Simulation summary

## Hf3Zr3FeAl2 in P-62m
DFT-r2SCAN results
average on-site plus induced spin moment μs per Fe: 0.76 μB

## MgSO4 in Cmcm, V on Mg's site, in the growth that favours it most
r2SCAN with HSE06 band edges results
E_form (EF at midgap): 0.85 eV

## Pd2Ag5Au2 in P-1, 197Au Mössbauer spectrum
DFT-r2SCAN results
Au Mössbauer ΔEQ: 0.36 mm/s
principal EFG component Vzz at the Au site: 3.28 ×10²¹ V/m²
(Vxx − Vyy)/Vzz at the Au site: 0.44

## alpha-quartz GeO2 in P3121, F on O's site next to P on Ge's site
DFT-HSE06 results
pairing energy (Fermi level at the host's own trapped hole's level, positive = bound): -0.55 eV
pairing energy (EF = Ev + Eg/2, positive = bound): -0.55 eV

## InGaAsP in R3m
r2SCAN+rVV10 results
root-mean-square displacement of In along one axis at 0 K: 0.041 Å
root-mean-square displacement of Ga along one axis at 0 K: 0.044 Å
root-mean-square displacement of As along one axis at 0 K: 0.042 Å
root-mean-square displacement of P along one axis at 0 K: 0.049 Å

## NiAuSn6 in R-3, gold-197 Mössbauer spectra
DFT-r2SCAN results
Au Mössbauer ΔEQ: 0.50 mm/s
principal EFG component Vzz at the Au site: 4.72 ×10²¹ V/m²
(Vxx − Vyy)/Vzz at the Au site: 0.00

## SrPtZn2Al in Imm2
DFT-r2SCAN results
principal EFG component Vzz at the Pt site: -7.13 ×10²¹ V/m²
(Vxx − Vyy)/Vzz at the Pt site: 0.34

## Zr6IrCu5 in Cmmm
DFT-r2SCAN results
principal EFG component Vzz at the Ir site: 1.94 ×10²¹ V/m²
(Vxx − Vyy)/Vzz at the Ir site: 0.00
magnitude of CQ(Ir): 38.4 MHz
position of the highest-frequency peak in the iridium NQR spectrum: 19.2 MHz

## ZrIrSn in P-62c
MS2 results
unit-cell edge length a: 7.320 Å
cell parameter along the c axis: 7.321 Å
observed: a = 7.321, c = 7.322 Å (single crystal, single-crystal X-ray diffraction)

## R-3m KHoS2 (10-11)/Fd-3m Si (100) stack
r2SCAN+rVV10 with HSE06 band edges results
remark: 4f levels left out; this method missed its lab check
conduction band offset of KHoS2 with respect to Si: 0.36 eV

## CsHg(CO3)2 in C2/c
DFT-r2SCAN results
E_above_hull: 59 meV per atom

## CaNiAs in P63/mmc
r2SCAN + spin-orbit coupling results
As orbital moment for magnetization along the c axis: 0.000 μB
arsenic orbital moment m_orb for S ∥ a: 0.003 μB